compound & space group & system & observed & theory & result \\
\hline
Rb2SiF6 & Fm-3m & - & - & PBEsol & computed band gap 7.27 eV \\
Ge$_{3}$C & P$\bar{4}$m2, No. 115 & - & - & GFN1-xTB (tight binding) & bulk modulus 96 GPa \\
GaAs (gallium monoarsenide) & - & - & bulk modulus 75.4 GPa (zincblende) & PBEsol & bulk modulus 70 GPa \\
alpha-GeTe & R3m & +2% biaxial strain in the (0001) plane, other dimensions held & unstrained GeTe (R3m): optical gap 0.8 eV (crystalline, approximate absorption edge, probably Burstein-shifted above the true gap) & B3LYP & computed band gap 1.45 eV \\
gamma-silver monoiodide & - & - & volume 34.31 Å³/atom (diffraction) & PET-OMAD-S (machine-learned potential) & volume 33.8 Å³/atom \\
calcite-type nitrate of soda & - & at 2.5 GPa & NaNO3 (R-3c) at ambient pressure: volume 12.50 Å³/atom (diffraction) & LDA & volume 10.7 Å³/atom \\
Hf$_{2}$CO & P$\bar{3}$m1, No. 164 & - & - & PBEsol & density of states within about 0.2 eV of the Fermi level 0.242 states/eV per atom; mean Fermi velocity 4.107 10⁵ m/s; shear modulus (Hill average) 130.4 GPa; Young's modulus (Hill average) 327.3 GPa; elastic constant C11 454.3 GPa; elastic constant C12 114.4 GPa \\
rock salt barium monoselenide & - & - & smallest direct gap 3.66 eV (NaCl structure, 2 K, at X) & GW (G0W0@LDA) & computed smallest direct gap 3.123 eV \\